Computed values

Formula  Symmetry  Method  Total magnetic moment per atom [μ_B/atom]  lab value
ScMn$_{2}$B  Cmcm, No. 63  r2SCAN meta-GGA  0.00  -
RbIn5S8  C2/m  HSE06 hybrid DFT  0.00  -
Al$_{2}$GeO$_{5}$  Cmcm, No. 63  r2SCAN meta-GGA  0.00  -
SrS$_{3}$  Aea2, No. 41  HSE06 hybrid DFT  0.00  -
Ca2CuIn3  Cm  r2SCAN meta-GGA  0.00  -
double perovskite NaLa$_{2}$TaO$_{6}$  -  r2SCAN meta-GGA  0.00  -
NaAgF$_{4}$  I4/mcm, No. 140  r2SCAN meta-GGA  0.00  -
Y$_{4}$Ni$_{3}$Al  Pmm2, No. 25  r2SCAN meta-GGA  0.00  -
tetragonal V$_{2}$O(PO$_{4}$)  -  r2SCAN meta-GGA  0.62  VP0.5O2.5 (alloy, C2/c): saturation moment per atom 0.0775 μB (2 K, magnetisation)
BaNi$_{12}$Si$_{6}$  R$\bar{3}$m, No. 166  r2SCAN meta-GGA  0.00  -
Mn$_{3}$Ga$_{4}$Ge$_{2}$  C2, No. 5  r2SCAN meta-GGA  0.00  -
BaAg$_{2}$O$_{2}$  I4$_{1}$/amd, No. 141  r2SCAN meta-GGA  0.00  -